Experimentally, unstrained FeAs (Pnma) has a volume of 13.81 Å³/atom (diffraction). MACE-MPA-0 (machine-learned potential) gives westerveldite (iron arsenide) ((001) in-plane biaxial strain of +0.8%) a volume of 13.3 Å³/atom.